| crystal | symmetry | functional | volume [Å³ per atom] | experiment |
|---|---|---|---|---|
| Y₂NiCu₃Al₄ | P4̄m2, tetragonal | r2SCAN | 16.9 | - |
| YPd₅Si₂ | Immm, orthorhombic | r2SCAN | 16.3 | - |
| PbGa₂O₄ | Ama2, orthorhombic | r2SCAN | 15.2 | volume 15.07 Å³/atom (diffraction) |
| Cs₂KUF₈ | I4̄m2, tetragonal | r2SCAN+U | 20.6 | - |
| Rb₂HgV₂O₇ | R3̄m, rhombohedral | r2SCAN | 19.7 | - |
| Y₂RuZnC | P4/mmm, tetragonal | r2SCAN | 19.0 | - |
| Ta₃Nb₄Co₆ | R3̄m, rhombohedral | r2SCAN | 14.3 | - |
| C₁₆H₂₂O₁₀Pb₂ | P1̄, triclinic | r2SCAN+rVV10 | 9.7 | - |
| Y₃SbS₂ | P3̄m1, trigonal | r2SCAN | 23.8 | - |
| RuSeS | P2₁3, cubic | r2SCAN | 16.3 | - |
| V₂CoGe | P2₁/m, monoclinic | r2SCAN | 12.7 | - |
| Ba₁₂SrCa₃Ru₈O₃₆ | P3̄m1, trigonal | r2SCAN | 14.9 | - |
| Mg₅Pd₂AuIn₂ | P4/mbm, tetragonal | r2SCAN | 19.7 | - |
| NiSn₂ | P1̄, triclinic | r2SCAN | 20.3 | - |
| Cs₃ReCl₂F₆ | C2/m, monoclinic | r2SCAN | 25.4 | - |
| KHg₃F₇ | C2/m, monoclinic | r2SCAN | 16.1 | - |
| TmMn6Ga2Sn4 | P6/mmm | r2SCAN | 18.0 | - |
| TiPdPt₂ | P4/mmm, tetragonal | r2SCAN | 14.9 | - |
| CaY₃Ni₁₄ | R3m, rhombohedral | r2SCAN | 13.8 | - |
| Y₃ZrSb₅ | P6₃/mcm, hexagonal | r2SCAN+rVV10 | 25.9 | - |
| SmMn₂O₅ | Pbam, orthorhombic | r2SCAN+U | 11.3 | - |
| Ho3TaO7 | C2221 | r2SCAN | 13.1 | - |
| Li₄RaB₂N₄ | C2/c, monoclinic | r2SCAN | 11.9 | - |
| MgMn₂Ga₂ | P4/mbm, tetragonal | r2SCAN | 15.8 | - |